Calculated properties

formula, space group, system, functional, volume per atom [Å³/atom], observed
Ag2HgSiS2Se2, "C2, No. 5", -, PET-OMat-S (machine-learned potential), 25, -
Cu5NiCo2, "I4/mmm, No. 139", -, r²SCAN, 11, -
PbSi4C5, "I-4, No. 82", -, GGA-PBEsol, 12, -
Al6P5As, "C222, No. 21", pressurized to 3 GPa, GFN1-xTB (tight binding), 21, -
SrAl2TiO6, R-3, -, GGA-PBEsol, 13, -
Mg3CuS3Se, "Cm, No. 8", -, r²SCAN, 22, -
zircon-type ScVO4, I41/amd, -, MACE-MPA-0 (machine-learned potential), 12, "volume = 11.79 Å³/atom (296 K, diffraction)"
ZnScS2, "R-3m, No. 166", -, GGA-PBEsol, 17, -
K4Li4TeSe3, "Pm, No. 6", -, PET-OMAD-S (machine-learned potential), 24, -
In4AlGaAs4Sb2, "P1, No. 1", -, PET-OMAD-S (machine-learned potential), 28, -
Ti2NbSi2, "P4/mbm, No. 127", -1.5% axial strain in the [110] direction, GGA-PBEsol, 15, -
tetradymite-type Bi2Te2Se, -, -, HSE06+D3(BJ), 31, -
TiPdPtGa, "F-43m, No. 216", -, r²SCAN, 15, -
TaW2Nb, "Pm, No. 6", -, PET-OMAD-S (machine-learned potential), 17, -
wurtzite-stannite Cu2CdSiSe4, -, +2% axial strain in the [010] direction, SevenNet-l3i5 (machine-learned potential), 23, -
Mg3ZnO4, R-3m, -1% uniaxial strain along [0001], GGA-PBEsol, 9, -
CuPt-ordered Ga2PAs, "R3m, No. 160", ε_biax = +1% in the (0001) plane, GGA-PBEsol, 22, -
LiBiOSe, "P4/nmm, No. 129", -, AM05+SOC, 18, -
full-Heusler Ba2AuSb, -, ε_biax = +3% in the (001) plane, TM, 35, -
CsNO2, Imm2, -, rVV10, 24, -
Sr3PbS4, "Pmmm, No. 47", -, GGA-PBEsol, 26, -
Cd4Cu4As3P, "I4mm, No. 107", -, HSE, 18, -
BaFeRhP2, "I-4m2, No. 119", -, HSE, 19, -
Ti3TeSe, Cmcm, -, r2SCAN+D3(BJ), 20, -